Calculated properties

Q: What does DFT-PBEsol give for cotunnite (plumbous chloride) (at 8 GPa) (remark: without LO-TO splitting)?
A: The top optical phonon is 257 cm-1.

Task: estimate the DFT-PBEsol result for tetragonal tantalum monoarsenide (I4₁md) (remark: without LO-TO splitting).
Answer: top optical phonon 258 cm-1
In the lab, it shows a highest zone-centre phonon of 260.9 cm⁻¹ (non-centrosymmetric body-centred tetragonal, single crystal, 300 K, polarized Raman scattering).

Q: What does HSE06+D3(BJ) give for Au2P2Se3O (Cm)?
A: The lowest optical phonon at the zone centre (negative if imaginary) is 51.32 cm⁻¹.

Task: estimate the r²SCAN+D3(BJ) result for rhombohedral HTaTe₂ (R3m).
Answer: calculated smallest direct gap 1.925 eV

Q: What does rMS-RPBEl give for rhombohedral CaGeIn₄O₈ (R3m)?
A: The energy of formation is -1.52 eV/atom.

Task: estimate the PET-MAD-S 1.6 (machine-learned potential) result for cubic Cd₄LaY (F4̄3m) (remark: without LO-TO splitting).
Answer: top optical phonon 185 cm-1

Q: What does MACE-MPA-0+D3(BJ) (machine-learned potential) give for orthorhombic BeHg₂Se₂Te (Cmc2₁)?
A: The shear modulus (Hill average) is 18.11 GPa, the Young's modulus (Hill average) is 49.02 GPa, the highest zone-centre vibration of the computed cell is 487.6 cm⁻¹, the energy of mixing from BeHg2Te3 and BeHg2Se3 in the Cmc21 structure is 14.00 meV/atom, the Poisson's ratio (Hill average) is 0.353 and the longitudinal speed of sound in a polycrystal is 3.296 km/s.

Task: estimate the HSE06+D3(BJ) result for monoclinic Se₄Sn₂Te₂Ti (C2/m) (at 1.5 GPa).
Answer: calculated band gap 0.00 eV

Q: What does MACE-MPA-0+D3(BJ) (machine-learned potential) give for tetragonal Ga₂GeSe (I4̄2d) (at 2 GPa) (remark: without LO-TO splitting)?
A: The top optical phonon is 277 cm-1.

Q: What does DFT-PBEsol give for tetragonal AgAu₂Zn (P4/mmm) (remark: without LO-TO splitting)?
A: The top optical phonon is 177 cm-1.

Q: What does PET-OMAD-S (machine-learned potential) give for rhombohedral C₂TiV₂ (R3̄m)?
A: The lowest optical phonon at the zone centre (negative if imaginary) is 162.5 cm⁻¹.

Q: What does rSCAN give for orthorhombic N₄TiVW₂ (Pmm2) (remark: doubtful: it includes the strain energy of another functional's geometry)?
A: The energy of formation is -0.98 eV/atom.

Task: estimate the DFT (LDA) result for chalcopyrite-type zinc germanium diphosphide.
Answer: volume 19.2 Å³/atom
In the lab, it shows a volume of 20.05 Å³/atom (diffraction).

Task: estimate the SCAN result for cubic BaCaGe₂O₆ (Fm3̄m).
Answer: mean electron mass 0.13 m_e

Task: estimate the DFT-PBEsol result for In5Ga2P3Bi4 (R3m).
Answer: density of states within about 0.4 eV of the Fermi level 0.212 states/eV per atom, shear modulus (Hill average) 14.90 GPa, Young's modulus (Hill average) 40.20 GPa, elastic constant C11 61.92 GPa, elastic constant C12 34.37 GPa and elastic constant C13 31.45 GPa

Task: estimate the PET-MAD-S 1.6 (machine-learned potential) result for LuPd (Cmcm).
Answer: volume 20.8 Å³/atom
Experiment gives LuPd (Pm-3m) a volume of 19.91 Å³/atom (diffraction).